{"formula": "Cu2Al2SeTe3", "sg": "C2", "xc": "CAM-B3LYP", "bulk modulus [GPa]": 54}
{"formula": "trigonal barium silicide", "sg": "P-3m1", "case": "+1.5% biaxial strain in the (10-10) plane", "xc": "SevenNet-0 (machine-learned potential)", "remark": "without LO-TO splitting", "top optical phonon [cm⁻¹]": 277, "measured": "BaSi2 (orthorhombic, Pnma): highest zone-centre phonon = 486 cm⁻¹ (film, Raman microscopy)"}
{"formula": "tetragonal LiCuSc2Te4", "sg": "I-42m", "xc": "PBEsol", "elastic Debye temperature [K]": 124.4}
{"formula": "monoclinic ordered BeTe0.25S0.75", "sg": "Pm", "xc": "r2SCAN+D3(BJ)", "mean electron mass [electron masses]": 0.47}
{"formula": "orthorhombic Ag2SiSe3", "sg": "Cmc21", "xc": "r2SCAN", "volume [Å³ per atom]": 24.7}
{"formula": "monoclinic Sc6InGa2S3", "sg": "C2/m", "xc": "r2SCAN+rVV10", "calculated band gap [eV]": 0.00}
{"formula": "AlGaN2", "sg": "P3m1", "case": "3 + 3 superlattice", "xc": "r2SCAN", "density [g/cm³]": 4.754, "mean distance to the nearest neighbour [Å]": 1.909, "lattice constant a [Å]": 3.145, "lattice constant c [Å]": 15.26, "mean distance from Al to its 4 nearest neighbours [Å]": 1.903, "mean distance from Ga to its 4 nearest neighbours [Å]": 1.937}
{"formula": "orthorhombic RbMg3ZnPAs2", "sg": "Pmm2", "xc": "LAK", "hole mass (harmonic mean over directions) [m_e]": 0.807}
{"formula": "monoclinic SrPdO3", "sg": "C2/m", "xc": "MACE-MPA-0 (machine-learned potential)", "bulk modulus [GPa]": 86}
{"formula": "tetragonal Ni6SiSb", "sg": "P4/mmm", "xc": "HSE06", "energy of formation [eV per atom]": -0.27}
{"formula": "tetragonal Pd3Ge", "sg": "I4/mcm", "xc": "LDA", "energy of formation [eV per atom]": -0.47}
{"formula": "tetragonal Zr2VC3", "sg": "I4/mmm", "xc": "LDA", "energy of formation [eV per atom]": -0.65}